{"compound": "Cu2ZnSnS4 (copper zinc tin sulfide)", "space_group": "No. 121", "system": "+0.75% (110) biaxial strain", "experiment": "unstrained Cu2ZnSnS4 (I-4): volume 20.02 Å³/atom (293 K, diffraction)", "method": "PBEsol", "volume [Å³/atom]": 19.6}
{"compound": "Li5NCl2", "space_group": "No. 166", "method": "PBEsol", "volume [Å³/atom]": 13.3}
{"compound": "Ba2BiTaO6 (barium bismuth tantalum oxide)", "space_group": "No. 123", "system": "2.5 GPa", "method": "PBE", "volume [Å³/atom]": 16.1}
{"compound": "TiPtS2Se2", "space_group": "No. 10", "method": "LDA", "volume [Å³/atom]": 19.4}
{"compound": "Pb5CdTe6 (lead cadmium telluride)", "space_group": "No. 12", "system": "uniaxial strain ∥ [010]: +4.5%", "method": "GFN1-xTB (tight binding)", "volume [Å³/atom]": 30.4}
{"compound": "LiHS (lithium hydrogen sulfide)", "space_group": "No. 26", "experiment": "volume 15.81 Å³/atom (diffraction)", "method": "PBE+D3(BJ)", "volume [Å³/atom]": 14.9}
{"compound": "Ta3NbC4", "space_group": "C2/m", "method": "PBEsol", "volume [Å³/atom]": 11.0}
{"compound": "MgLa2BiO6", "space_group": "R-3", "method": "PBEsol", "volume [Å³/atom]": 14.0}